Computed values

La2O3 (P-3m1, no. 164), Vac_O[0] (4-fold site), -1% biaxial strain in the (0001) plane, 30-atom supercell by PBE -> computed largest gap near EF 3.148 eV, computed energy of the lowest unoccupied state relative to the highest occupied state 0.521 eV; vs expt.: undoped La2O3 (P-3m1): band gap 5.4 eV
ZrTi2N3 (P-3m1, no. 164), (10-10) face, d_slab = 10.6 Å by PW91 -> density of electronic states g(E) within roughly 0.2 eV on either side of the Fermi level 0.467 states/eV per atom
CuGaS2 (R-3m), neutral Cu vacancy, 28-atom cell by PBEsol -> density of electronic states g(E) within roughly 0.4 eV on either side of the Fermi level 0.407 states/eV per atom
GaAsP2 (Cm, no. 8), nanosheet, thickness 1 layer by PBE0@PBE (remark: doubtful) -> IP 6.31 eV
Ga2AsBi (R3m, no. 160), Ga_i[0], 28-atom supercell, elemental reference states by LDA -> formation enthalpy 1.31 eV
MnGa2S4, Bi_Mn in a sheet, 1-in-4 replacement by PBE (remark: doubtful) -> work function φ 5.40 eV
NbW2CN2 (P-6m2), As substituting for N, 1 in 8 by rev-vdW-DF2 (remark: doubtful: it includes the strain energy of another functional's geometry) -> energy of substitution 4.92 eV
TiS2 (I-42d), (110) surface, 5.7 Å film by HSE06 (remark: doubtful: the cells may differ in a second way, such as a distortion that only some of them made, so their differences needn't come from the stated change) -> IP 7.00 eV
hcp Cu (P6_3/mmc, no. 194), (10-10) face, d_slab = 10.9 Å by PBEsol -> work function φ 4.79 eV; vs expt.: Cu (Fm-3m): work function 4.48 eV (clean surface)
GeSnSSe (R3m, no. 160), (11-20) face, d_slab = 6.0 Å by PBEsol -> surface formation energy 0.42 J/m2
vacancy-ordered double perovskite Cs2TiCl6, S_Cl, 1-in-24 replacement by PBE0 (remark: doubtful) -> computed largest gap near EF 2.242 eV; vs expt.: Cs2TiCl6 (Fm-3m): optical gap 2.54 eV (film, optical absorption onset)
scheelite-type BaWO4 (I41/a), (001) surface, 12.9 Å film by PBE -> IP 6.94 eV
GaBi, (110) slab, thickness ≈ 9 Å by r2SCAN -> EA 3.92 eV
HfZr2TiO8 (I-4), neutral O vacancy (4-fold site), 24-atom cell, from the pure elements by SevenNet-l3i5 (machine-learned potential) -> formation enthalpy 5.55 eV
Ge3SeS5 (C2, no. 5) by GLLB-SC (remark: doubtful) -> hole effective mass mh* harmonically averaged over directions 2.586 mₑ
Cu2WP2Cl2, neutral P vacancy in a sheet, 28-atom cell by r2SCAN -> net μ_spin per cell 1 μB, largest atomic spin magnetic moment 0.307 μB